Computed values

1. tetragonal Hf$_{5}$Sb$_{3}$ (No. 140): r2SCAN density 12.15 g/cm³, cohesive energy 5.42 eV/atom, states at Fermi level 0.817 per eV per atom
2. Ti2GeO6 (C2/m): r2SCAN+U theoretical band gap 3.17 eV
3. hexagonal Ni$_{6}$IrCu (No. 187): r2SCAN theoretical band gap 0.00 eV
4. orthorhombic Cu$_{2}$MgSiSe$_{4}$ (No. 31): r2SCAN+rVV10 net moment 0.00 μB per atom
5. hexagonal CoIr$_{2}$ (No. 194): LDA density 19.26 g/cm³, energy above competing phases 41 meV/atom, states at Fermi level 0.96 per eV per atom
6. cubic HfTiW$_{4}$ (No. 216): r2SCAN bulk modulus 229 GPa
7. orthorhombic BaSm$_{2}$O$_{4}$ (No. 62): HSE06 energy of formation -3.29 eV per atom
8. hexagonal ScCuGe (No. 189), (11$\bar{2}$1) facet: RPBE adsorption energy of H by RPBE -0.69 eV
9. orthorhombic TaFeCo (No. 74), (001) facet: r2SCAN surface energy 2.91 J/m²
10. orthorhombic Ca$_{6}$FeCrN$_{6}$ (No. 38): r2SCAN energy of formation -1.01 eV per atom
11. Mg3In2Si3O12 (Pnma): r2SCAN energy of formation -2.75 eV per atom
12. monoclinic LaBi$_{6}$RuO$_{8}$(NO$_{3}$)$_{8}$ (No. 8): HSE06 theoretical band gap 2.53 eV
13. tetradymite-type Sb$_{2}$Te$_{2}$Se (No. 166): the study of doping limits (r2SCAN+rVV10, against HSE06's band edges) n-type doping limit below the conduction-band bottom 0.03 eV, p-type doping limit above the valence-band top -0.56 eV
14. triclinic Ba$_{7}$Ca$_{8}$Be(O$_{2}$)$_{16}$ (No. 1), spin-unpolarized: PBE0 theoretical band gap 5.39 eV
15. BiMgZnO2(AsO4) (P21/m): r2SCAN hole self-trapping energy 0.46 eV, depth of the self-trapped hole's level 1.05 eV
16. orthorhombic NiGe (No. 62), single arsenic impurity atom: r2SCAN heat of solution of As -0.18 eV, heat of solution of As at saturation 0.12 eV, change of volume by one atom of As 1.0 Å³, excess of the heat at saturation over that from the element 0.30 eV
17. orthorhombic Zr$_{6}$Ge$_{5}$ (No. 72): r2SCAN net moment 0.00 μB per atom
18. trigonal Rb$_{3}$K(TeO$_{3}$)$_{2}$ (No. 147): r2SCAN+rVV10, without spin-orbit coupling, averaged at 300 K, over all directions mean hole mass 2.57 mₑ
19. hexagonal CrB$_{2}$ (No. 194): r2SCAN shear modulus 252 GPa, Young's modulus 585 GPa [experiment: CrB2 (P6/mmm): shear modulus = 175 GPa (single crystal, 300 K, rectangular parallelepiped resonance), Young's modulus = 540 GPa]
20. tetragonal Ta$_{2}$Co$_{5}$Rh (No. 123): r2SCAN energy of formation -0.16 eV per atom
21. tetragonal Mn$_{2}$Co$_{5}$Si$_{12}$ (No. 139): r2SCAN largest atomic moment 2.43 μB, magnetisation 0.00 T, size of the spin polarisation at Fermi level 0.00 %, lead of parallel spins over the best other order -6 meV per magnetic atom
22. orthorhombic HfTaBC (No. 63), (111) facet: r2SCAN work function 3.93 eV
23. trigonal CaY$_{4}$Si$_{3}$O$_{13}$ (No. 147): r2SCAN+rVV10 volume 12.1 Å³ per atom
24. trigonal Ba$_{6}$Ge$_{14}$Si$_{9}$TeO$_{54}$ (No. 143): r2SCAN energy of formation -2.42 eV per atom